Computed values

intermetallic Nb10W (C2/m) | MACE-MPA-0 (machine-learned potential) | volume per atom: 18.0 Å³ per atom
C13H11Br2N2Sb (Cm) | PET-MAD-S 1.6 (machine-learned potential) | volume per atom: 13.2 Å³ per atom; vs observed: volume 12.23 Å³/atom (120 K, diffraction)
intermetallic Ta7Ni (Im-3m), +1.5% biaxial strain parallel to (110) | EAM (force field) | volume per atom: 17.5 Å³ per atom
RuZn7 (Fm-3m), +2% uniaxial strain along [001] | PET-MAD-S 1.6 (machine-learned potential) | volume per atom: 13.9 Å³ per atom
intermetallic ZrPtAl (P-62m), [1-100] axis strained uniaxially by -1% | GGA-PBEsol | volume per atom: 17.4 Å³ per atom
titanium molybdenum rhenium selenide TiMoReSe6 (Cm), -1.2% biaxial strain parallel to (010) | r2SCAN+rVV10 | volume per atom: 20.4 Å³ per atom
PtSeO4 (Cmcm) | optB88-vdW | volume per atom: 12.2 Å³ per atom
cesium sodium palladium hydride Cs3NaPd2H4 (Amm2) | vdW-DF3-opt1 | volume per atom: 23.5 Å³ per atom
MnGe4S5 (I4), FM | rev-vdW-DF2 | volume per atom: 19.5 Å³ per atom
strontium lutetium niobium oxide Sr2LuNbO6 (C2/m) | r²SCAN | volume per atom: 13.9 Å³ per atom
intermetallic Sc6FeAg2 (Amm2), +1.6% biaxial strain parallel to (010) | r2SCAN-L | volume per atom: 20.9 Å³ per atom
silver bismuth sulfide AgBi3S5 (C2/m), -1.5% biaxial strain parallel to (100) | PET-MAD-S 1.6 (machine-learned potential) | volume per atom: 24.9 Å³ per atom; vs observed: unstrained AgBi3S5 (C2/m): volume 24.46 Å³/atom (diffraction)
Ni9GeSb2 (P4/mmm), [001] axis strained uniaxially by -1% | PET-OMat-S (machine-learned potential) | volume per atom: 12.3 Å³ per atom
SnSi4 (I-4m2), +1% biaxial strain in the (001) plane | GFN1-xTB (tight binding) | volume per atom: 23.9 Å³ per atom
C3H3BrO2 (Cmc21), at 3 GPa | MACE-MPA-0+D3(BJ) (machine-learned potential) | volume per atom: 11.6 Å³ per atom; vs observed: C3H3BrO2 (Cmc21) at ambient pressure: volume 12.60 Å³/atom (291 K, diffraction)
barium lanthanum niobium oxide Ba2LaNbO6 (C2/m), [010] axis strained uniaxially by -1.5% | GGA-PBEsol | volume per atom: 15.7 Å³ per atom; vs observed: unstrained Ba2LaNbO6 (C2/m): volume 15.61 Å³/atom (300 K, diffraction)
CdI2-type HfS2, [0001] axis strained uniaxially by +1% | vdW-DF-C09 | volume per atom: 21.6 Å³ per atom
intermetallic Pt2NiSn (P4/mmm) | r²SCAN | volume per atom: 15.2 Å³ per atom
gold silicide Au5Si3 (P4/mmm) | r²SCAN | volume per atom: 17.1 Å³ per atom
Hf3Pb (Pm-3m) | r²SCAN | volume per atom: 22.0 Å³ per atom
LiFeHfSnO6 (R3) | r²SCAN (remark: not the ground state) | volume per atom: 11.2 Å³ per atom
Cd4Sb2S (I4/mmm) | PBEsol+D3(BJ) | volume per atom: 25.6 Å³ per atom
CrNb9 (P4/mmm) | GFN1-xTB (tight binding) | volume per atom: 18.0 Å³ per atom
cubic Ba2BiTaO6 (Fm-3m), at p = 10 GPa | GGA-PBEsol | volume per atom: 14.8 Å³ per atom